| Compound | Symmetry | System | Method | Remark | Highest optical phonon frequency at Γ [cm-1] | measured |
|---|---|---|---|---|---|---|
| TaWMo₂ | #10 | - | PET-MAD-S 1.6 (machine-learned potential) | without LO-TO splitting | 217 | - |
| ordered Hf₀.₂₅Zr₀.₇₅S₂ | #38 | - | SevenNet-0 (machine-learned potential) | without LO-TO splitting | 317 | - |
| antiperovskite Ca₃PbO | - | at 2 GPa | DFT-PBE | without LO-TO splitting | 285 | - |
| wurtzite InAs | P63mc | -2% biaxial strain in the (0001) plane | DFT-PBE | without LO-TO splitting | 210 | InAs (P63mc): highest zone-centre phonon 217.2 cm⁻¹ (nanostructure, 78 K, Raman scattering) |
| ordered W₀.₂₅Mo₀.₇₅N | #187 | - | PET-OMAD-S (machine-learned potential) | without LO-TO splitting | 640 | - |
| TiW | #11 | - | PET-MAD-S 1.6 (machine-learned potential) | without LO-TO splitting | 251 | - |
| cubic RbZnF₃ | - | +1% biaxial strain in the (111) plane | DFT-PBE | without LO-TO splitting | 321 | - |
| Cd₃SSeTe | #156 | - | DFT-r2SCAN | without LO-TO splitting | 283 | - |